Benchmark for Zr2CSe MAX phase (P63/mmc)

Resistivity at 300 K
- calculated, DFT (r2SCAN): 18.2 μΩ cm
- calculated, DFT (PBEsol): 13.96 μΩ cm
- measured: 157 μΩ cm (211 MAX phase, hexagonal, ceramic, 98.3% dense, 293.15 K, four-probe)

Lattice constant c
- calculated, DFT (r2SCAN): 12.58 Å
- measured: 12.518 Å (211 MAX phase, hexagonal, powder, XRD Rietveld refinement)
- measured: 12.514 Å (303 K, powder X-ray diffraction)

Lattice constant a
- calculated, DFT (r2SCAN): 3.482 Å
- measured: 3.46 Å (303 K, powder X-ray diffraction)
- measured: 3.462 Å (211 MAX phase, hexagonal, powder, XRD Rietveld refinement)

Thermal expansion at 300 K
- calculated, PBEsol, quasi-harmonic to first order: 6.8 10⁻⁶/K
- calculated, PBEsol, fully quasi-harmonic: 7 10⁻⁶/K
- measured: 9.36 10⁻⁶/K (polycrystal, in the basal plane, 295 to 873 K, high-temperature X-ray diffraction)
- measured: 8.94 10⁻⁶/K (polycrystal, along c, 295 to 873 K, high-temperature X-ray diffraction)

Band gap
- calculated, r2SCAN+rVV10: 0.00 eV
- calculated, DFT (PBEsol): 0.00 eV
- calculated, DFT (LDA): 0.00 eV
- calculated, TPSS: 0.00 eV
- calculated, rSCAN: 0.00 eV
- calculated, DFT (r2SCAN): 0.00 eV
- calculated, LDA (VWN): 0.00 eV
- measured: 0 eV (211 MAX phase, hexagonal, metallic, no gap)